Simulation summary

Q: What does r²SCAN give for magnesium titanium niobium nitride (Mg6Ti8Nb4N17) (I41/a, no. 88)?
A: The bulk modulus is 232 GPa.

Task: estimate the r²SCAN result for titanium aluminum carbide (Ti3AlC) (Pm-3m, no. 221).
Answer: bulk modulus 163 GPa
Experimentally, it has a bulk modulus of 140.4 GPa (powder).

Q: What does r²SCAN give for MgTi2O2 (R-3m)?
A: The bulk modulus is 185 GPa.

Task: estimate the r²SCAN result for Au2HfAl (Fm-3m).
Answer: bulk modulus 158 GPa

Task: estimate the r²SCAN result for Na2Zn(CO3)2 (R-3, no. 148).
Answer: bulk modulus 81 GPa

Task: estimate the GGA-PBE result for Tm3Sc3S8 (R-3m).
Answer: bulk modulus 88 GPa

Task: estimate the r2SCAN+rVV10 result for TiOF2 (P4/mbm).
Answer: bulk modulus 76 GPa

Task: estimate the r2SCAN+rVV10 result for PO2 (Cm).
Answer: bulk modulus 50 GPa

Task: estimate the r²SCAN result for K2AgAuO4 (Immm).
Answer: bulk modulus 36 GPa

Q: What does r2SCAN+rVV10 give for Tl2AgSbSe4 (C2/c, no. 15)?
A: The bulk modulus is 55 GPa.

Q: What does r²SCAN give for BaZrB2O6 (C2, no. 5)?
A: The bulk modulus is 152 GPa.

Q: What does r²SCAN give for K3BAs2 (Immm, no. 71)?
A: The bulk modulus is 18 GPa.